Simulation summary

With PBEsol, we obtain for orthorhombic K₂NaI₃ [Immm] (remark: without LO-TO splitting) a highest zone-center phonon frequency of 128 cm-1.
Calculations on rhodium at the copper position in triclinic CuWO₄ (on 1 of 4 sublattice sites) with r²SCAN0 (remark: not the ground state; doubtful) yield a theoretical widest gap near the Fermi level of 1.837 eV and a theoretical gap between filled and empty levels of 1.837 eV. When undoped CuWO4 (triclinic, wolframite-related, P-1) is measured, the band gap is 2.3 eV (300 K, optical absorption).
With PBE0, we obtain for chromium at the copper position in monoclinic RaCuB₂O₅ [C2] (on 1 of 6 sublattice sites) a theoretical gap between filled and empty levels of 3.273 eV, a net spin moment of the cell of 9 μB and a largest spin moment on one atom of 3.197 μB.
With WC, we obtain for rhombohedral Ta₂W₂Mo [R3̄m] a density of states within about 0.2 eV of the Fermi level of 0.515 states/eV per atom.